Calculated properties

PET-OMAD-S (machine-learned potential) run on SnInAg (space group P3m1) finished: formation energy = 0.02 eV/atom
DFT (PBE) run on orthorhombic tridymite (silicon dioxide) (space group C222₁), (110) facet, 13.1 Å film finished: ionization energy = 6.54 eV; vs experiment: SiO2 (amorphous): ionisation energy = 9.4 eV
HSE06@PBE run on wurtzite CdSe (space group P63mc), (11-20) surface, 8.6 Å film finished: calculated smallest direct gap = 2.371 eV; vs experiment: bulk CdSe (P63mc): band gap = 1.8 eV (0 K)
DFT (PBEsol) run on AlGa₂N₃ (space group P3m1), (112̄0) facet, 4.7 Å film finished: ionization energy = 5.48 eV
DFT (PBE) run on MoW (space group Cmmm), (100) facet, 11.0 Å film finished: work function = 4.02 eV
hybrid DFT (HSE06) run on In2AlPSb2 (space group Imm2), (010) surface, 8.8 Å film finished: ionization energy = 4.92 eV
rev-vdW-DF2 run on NbTiCN (space group P4/mmm), neutral vacancy on the N sublattice, 32-atom cell finished: density of states within about 0.4 eV of the Fermi level = 0.407 states/eV per atom
PET-OMat-S (machine-learned potential) run on NbHfS₄ (space group P3̄m1), substitutional Sb impurity at the Nb site, 1 in 4 (remark: doubtful: it includes the strain energy of another functional's geometry) finished: substitution energy = 2.31 eV
DFT (PBEsol) run on Ga₂AsSb (space group R3m), substitutional Sn impurity at the Sb site (site 2 of 2), 1 in 8 finished: density of states within about 0.4 eV of the Fermi level = 0.093 states/eV per atom
DFT (PBEsol) run on arsenic selenide (As₂Se₃), substitutional I impurity at the Se site (site 1 of 3) in a sheet, 16.7% I (remark: doubtful) finished: net spin moment of the cell = 0.333 μB, largest spin moment on one atom = 0.085 μB
DFT (PBEsol) run on hcp magnesium metal (space group P6₃/mmc), (0001) facet, 12.8 Å film (remark: doubtful: the k-mesh, or the interpolation on it, may be too coarse) finished: density of states within about 0.2 eV of the Fermi level = 0.480 states/eV per atom
PBE+D3(BJ) run on CdI2-type hafnium disulphide, substitutional P impurity at the S site, under +1.6% of biaxial strain in the (0001) plane, 1 in 18 finished: lattice constant a = 3.656 Å, lattice constant c = 5.629 Å, mean distance from the doped site to its 3 nearest neighbours = 2.567 Å, change in volume per atom = -1.653 %
DFT (PBE) run on antifluorite lithium sulphide, (110) facet, 4.0 Å film finished: electron affinity = 1.80 eV
MACE-MPA-0 (machine-learned potential) run on CsKBi2O6 (space group Fm-3m) finished: shear modulus (Hill average) = 45.04 GPa, Young's modulus (Hill average) = 110.6 GPa, highest zone-centre vibration of the computed cell = 531.0 cm⁻¹, Poisson's ratio (Hill average) = 0.228, longitudinal speed of sound in a polycrystal = 4.345 km/s, transverse speed of sound in a polycrystal = 2.579 km/s
HSE06@PBE run on ZnMg₂O₃ (space group P3̄m1) finished: calculated widest gap near the Fermi level = 4.703 eV, calculated gap between filled and empty levels = 4.703 eV
PBE0@PBE run on AlB2N3 (space group Cmc21) finished: calculated widest gap near the Fermi level = 6.340 eV, calculated gap between filled and empty levels = 6.340 eV
SevenNet-l3i5 (machine-learned potential) run on Y2ScInN4 (space group R-3m) finished: bulk modulus = 174 GPa
DFT (PBE) run on trirutile-type magnesium tantalate, substitutional Ti impurity at the Ta site, 1 in 8 finished: substitution energy = 1.93 eV
rev-vdW-DF2 run on PbMgO₂ (space group P4mm), two-dimensional crystal, 2 layers finished: mean distance to the nearest neighbour = 2.145 Å, height between the outermost atoms = 24.32 Å, mean spacing of the layers = 13.55 Å
revPBE run on AlGaIn₂Sb₄ (space group R3m), (112̄0) facet, 11.4 Å film finished: calculated band gap = 0.69 eV
DFT (PBEsol) run on rocksalt yttrium bismuthide finished: density of states within about 0.4 eV of the Fermi level = 0.160 states/eV per atom
DFT (PBEsol) run on zincblende silicon carbide, (110) facet, 6.2 Å film, hydrogen-capped finished: electron affinity = 2.82 eV
DFT (PBE) run on GaIn₃O₆ (space group R3) finished: lattice constant a = 5.441 Å, lattice constant c = 14.41 Å
PBE+D3(BJ) run on KF (space group Fm-3m), (110) surface, 3.8 Å film finished: ionization energy = 5.81 eV; vs experiment: KF (Fm-3m): ionisation energy = 10.44 eV (photoelectric threshold)
GFN1-xTB (tight binding) run on NbSSe (space group P-3m1), W substituting for Nb, 1 in 8 (remark: doubtful: it relaxed to a cell whose proportions differ from the given one's by over 8%) finished: density of states within about 0.4 eV of the Fermi level = 0.859 states/eV per atom
DFT (PBEsol) run on C54 titanium digermanide, (001) facet, 8.7 Å film finished: surface energy = 1.78 J/m2
DFT (r2SCAN) run on Al₂Lu₅LaO₁₂ (space group Cm) finished: mean electron effective mass = 0.41 m_e
DFT (PBEsol) run on Al₁₁La₃ (space group C2/m), substitutional Zn impurity at the Al site (12-fold site), 1 in 22 finished: substitution energy = 0.12 eV
DFT (PBEsol) run on rhombohedral sodium niobium oxide (space group R3c) finished: lattice constant a = 5.489 Å, lattice constant c = 13.70 Å, density = 4.568 g/cm³, mean distance to the nearest neighbour = 1.998 Å, shortest distance between two atoms = 1.895 Å; vs experiment: a = 5.486, c = 13.73 Å (84 K, diffraction); NaNbO3 (orthorhombic, Pbcm): density = 4.55 g/cm³
PBE+rVV10L run on ReWSe₄ (space group Cm), two-dimensional crystal, 2 layers finished: work function = 4.15 eV
rev-vdW-DF2 run on AlCrO₂Cl₂ (space group Pmm2), substitutional Co impurity at the Cr site, 1 in 4 finished: lattice constant a = 3.179 Å, lattice constant b = 3.708 Å, lattice constant c = 7.779 Å, mean distance from the doped site to its 4 nearest neighbours = 2.067 Å, change in volume per atom = -0.631 %
DFT (PBE) run on rocksalt magnesium selenide (space group Fm3̄m), neutral vacancy on the Mg sublattice, 54-atom cell, Se-rich finished: formation energy = 1.60 eV